DFT results

We ran DD-RSH-CAM on tetragonal B7NP6 [#119] and found that its computed band gap E_g is 1.34 eV.
We ran MACE-MPA-0 (machine-learned potential) on hexagonal LaPtSb (lanthanum platinum antimonide) [#186] and found that its softest optical mode frequency at q = 0 (negative if unstable) is 49.79 1/cm.
We ran DFT-HSE06 on Y4S4TeSe [C2/m] and found that its formation energy per atom is -2.21 eV per atom.
We ran DFT-PBEsol on orthorhombic Zr6Ag3AlIn2 intermetallic [#65] and found that its density of electronic states g(E) within roughly 0.4 eV on either side of the Fermi level is 0.755 states/eV per atom, its G_VRH is 46.83 GPa, its Young's modulus (Voigt–Reuss–Hill average) is 123.4 GPa, its maximum zone-centre vibrational frequency of the computational cell is 261.2 1/cm, its enthalpy of mixing ΔH_mix from the P4/mmm end members Zr2AgAl and Zr2AgIn is 7.258 meV/atom and its VRH Poisson's ratio is 0.317.
We ran r2SCAN+rVV10 on monoclinic PbSn5Se6 (lead tin selenide) [#12] and found that its average volume per atom is 27.1 Å³ per atom.
We ran PET-OMat-S (machine-learned potential) on tetragonal Ir4Pt2NiRhAl4 [#107] and found that its G_VRH is 87.21 GPa, its Young's modulus (Voigt–Reuss–Hill average) is 230.9 GPa, its maximum zone-centre vibrational frequency of the computational cell is 385.8 1/cm, its enthalpy of mixing ΔH_mix from the P4mm end members Ir2PtNiAl2 and Ir2PtRhAl2 is 11.87 meV/atom, its VRH Poisson's ratio is 0.324 and its polycrystalline P-wave velocity is 4.861 km/s.
We ran r2SCAN+rVV10 on CdPbSSe [P-6m2] (on the lattice of MgPbSSe) and found that its average nearest-neighbor distance is 2.816 Å and its ⟨d⟩ from the Cd site to its 7 NNs is 2.806 Å.
We ran vdW-DF-C09 on monoclinic MoTlOCl4 [#5] and found that its formation energy per atom is -1.56 eV per atom.
When TlGeSbI6 [P312] is calculated with DFT-r2SCAN (remark: without LO-TO splitting), the highest phonon wavenumber at q = 0 (without LO–TO splitting) is 151 1/cm.
When rhombohedral K7TaO6 (potassium tantalum oxide) [#146] is calculated with optB88-vdW, the formation energy per atom is -2.00 eV per atom.
We ran DFT-PBEsol on tetragonal AgIn2PS2 [#119] and found that its softest optical mode frequency at q = 0 (negative if unstable) is 38.61 1/cm.
We ran DFT-HSE06 on Pt2Ni2Cu3Ru [Fmmm] and found that its formation energy per atom is 0.08 eV per atom.
When trigonal GaAl2BAs4 [#156] is calculated with DFT-HSE06, the formation energy per atom is -0.27 eV per atom.
We ran DFT-PBEsol on monoclinic K2CdBr3Cl [#8] and found that its transverse elastic wave velocity in the polycrystal is 1.505 km/s and its Θ_D (elastic) is 159.7 K.
We ran GFN1-xTB (tight binding) on rhombohedral ordered Ge0.25Si0.75 [#148] (+1% biaxial strain parallel to (0001)) and found that its average volume per atom is 21.1 Å³ per atom.
When trigonal ScIn2N3 (scandium indium nitride) [#164] (-2.25% biaxial strain in (0001), no Poisson relaxation) is calculated with TASK, the computed band gap E_g is 2.27 eV.
When rhombohedral MgHg2ZnSe4 (magnesium mercury zinc selenide) [#160] (uniaxial [0001] strain of +1.6%) is calculated with DFT-HSE06, the computed band gap E_g is 0.89 eV.
When tetragonal SrPd2SiAs [#107] (in the unit cell of SrPd2SiP) is calculated with rev-vdW-DF2, the density of electronic states g(E) within roughly 0.2 eV on either side of the Fermi level is 0.447 states/eV per atom.
When 4H-SiC [#186] (-2.4% biaxial strain parallel to (0001)) is calculated with DFT-r2SCAN, the average volume per atom is 9.9 Å³ per atom. Measurements on unstrained SiC (R3m) find a volume of 10.35 Å³/atom (diffraction).
We ran MGGAC on C40 CrSi2 [#180] (-3% biaxial strain parallel to (0001)) and found that its computed smallest direct gap is 1.025 eV. When unstrained CrSi2 (P6222) is measured, the smallest direct gap is 0.67 eV (optical absorption).
We ran DFT-PBEsol on Ti4Mg3 [P6/mmm] and found that its bulk modulus B is 79 GPa.
When tetragonal Ba2Sc2P2C [#139] is calculated with DFT-HSE06 (remark: doubtful: it includes the strain energy of another functional's geometry), the formation energy per atom is -1.09 eV per atom.
When Y2BiO2 [I4/mmm] is calculated with r2SCAN+SOC, the average volume per atom is 20.1 Å³ per atom.
When tetragonal Hf3NbC2N2 [#123] is calculated with PET-OMat-S (machine-learned potential), the G_VRH is 161.7 GPa, the Young's modulus (Voigt–Reuss–Hill average) is 400.8 GPa, the elastic stiffness coefficient c11 is 485.3 GPa, the elastic stiffness coefficient c12 is 191.1 GPa, the elastic stiffness coefficient c13 is 107.7 GPa and the elastic stiffness coefficient c33 is 522.4 GPa.